A (100) film of Mg2Ag2In (~8 Å thick, indexed on the ordered crystal's axes, outermost Ag replaced by Cu) was studied in HISS, where its calculated band gap E_g equals 0.00 eV.
Within PBEsol, monoclinic Hf3TiCrN4 (space group Cm, No. 8) is found to have a calculated band gap E_g of 0.00 eV.
Within LDA, LiCaAs (space group P4/nmm) is found to have a calculated band gap E_g of 0.93 eV.
Within r2SCAN, the (110) cubic Ta3Mo surface (space group Fm-3m, No. 225) (slab thickness = 9.2 Å) is found to have a calculated band gap E_g of 0.00 eV.
Within HSE06, the (001) surface of Co6Cu (space group C2/m) (14.7 Å film) is found to have a calculated band gap E_g of 0.00 eV.
Within HSE06, monoclinic V6B3C (space group C2/m, No. 12) is found to have a calculated band gap E_g of 0.00 eV.
Within PBEsol, the (010) orthorhombic TiWB2 surface (space group Pmc21, No. 26) (slab thickness = 4.5 Å) is found to have a calculated band gap E_g of 0.00 eV.
the (11-20) hexagonal NbAu2 surface (space group P6/mmm, No. 191) (slab thickness = 11.6 Å) was studied in HSE06, where its calculated band gap E_g equals 0.00 eV.
trigonal WTiC2 (space group P31m, No. 157) was studied in HSE06, where its calculated band gap E_g equals 0.00 eV.
Within optPBE-vdW, L12 TaRh3 is found to have a calculated band gap E_g of 0.00 eV.
the (100) tetragonal LaAgOSe surface (space group P4/nmm, No. 129) (slab thickness = 10.2 Å) was studied in HISS+SOC, where its calculated band gap E_g equals 1.90 eV.
InTaOBr4 (space group C2) was studied in rVV10, where its calculated band gap E_g equals 0.88 eV.
the (010) orthorhombic In5AsSb4 surface (space group Imm2, No. 44) (slab thickness = 11.4 Å) was studied in r2SCAN+rVV10, where its calculated band gap E_g equals 0.74 eV.
A (10-10) film of BaO (ca. 8 Å thick, outermost barium exchanged for lead) was studied in HSE06, where its calculated band gap E_g equals 2.34 eV.
the (100) orthorhombic SnGeSSe surface (space group Pmmn, No. 59) (slab thickness = 6.0 Å) was studied in HISS, where its calculated band gap E_g equals 0.00 eV.
NiIn3 (space group P42/mnm) was studied in HSEsol, where its calculated band gap E_g equals 0.00 eV.
Within r2SCAN, the (100) tetragonal Sc5SiTe4 surface (space group I4/m, No. 87) (slab thickness = 13.6 Å) is found to have a calculated band gap E_g of 0.00 eV.
Within OFR2, a (10-10) film of Hf3RhCo2Al3 (~12 Å thick, indexed on the ordered crystal's axes, outermost Hf replaced by Ti) is found to have a calculated band gap E_g of 0.00 eV.
Within HSEsol, rhombohedral Sc4PdNi3 (space group R-3m, No. 166) is found to have a calculated band gap E_g of 0.00 eV.
SrPb2Te2Se (space group C2) was studied in HSE06, where its calculated band gap E_g equals 1.66 eV.
Within HISS, the (10-10) hexagonal Y3NiIn2Ga3 surface (space group P-62m, No. 189) (slab thickness = 6.1 Å) is found to have a calculated band gap E_g of 0.00 eV.
the (110) monoclinic LiTlHgTe2 surface (space group C2/m, No. 12) (slab thickness = 8.6 Å) was studied in HISS, where its calculated band gap E_g equals 2.03 eV.
the (100) orthorhombic Ru2CuAl3 surface (space group Pmma, No. 51) (slab thickness = 10.4 Å) was studied in HSE06, where its calculated band gap E_g equals 0.00 eV.
Within PBEsol, monoclinic BaTiO3 (space group C2/m, No. 12) is found to have a calculated band gap E_g of 3.64 eV. As measured, BaTiO3 (P4mm) has a band gap of 3.2 eV.
Within HSE06, the (11-20) hexagonal BaPd2Ge surface (space group P63/mmc, No. 194) (slab thickness = 10.9 Å) is found to have a calculated band gap E_g of 0.00 eV.
rhombohedral Sc2AsPO6 (space group R3m, No. 160) was studied in HSE06, where its calculated band gap E_g equals 4.97 eV.
The (11-20) surface of InAl3P3Sb (space group R3m) (4.1 Å film) was studied in LDA, where its calculated band gap E_g equals 1.90 eV.
tetragonal ZrPd5In4 (space group P4/mmm, No. 123) was studied in r2SCAN+SOC, where its calculated band gap E_g equals 0.00 eV.
Within HSE12, the (010) surface of Si4C3Ge (space group Pmc21) (11.3 Å film) is found to have a calculated band gap E_g of 1.32 eV.
Within PBEsol+SOC, cubic Pu4Se3S (space group Pm-3m, No. 221) is found to have a calculated band gap E_g of 0.00 eV.
Within AM05, tetragonal Pt8In (space group I4/mmm, No. 139) is found to have a calculated band gap E_g of 0.00 eV.
orthorhombic LiCaBi (space group Pnma, No. 62) was studied in r2SCAN, where its calculated band gap E_g equals 0.93 eV.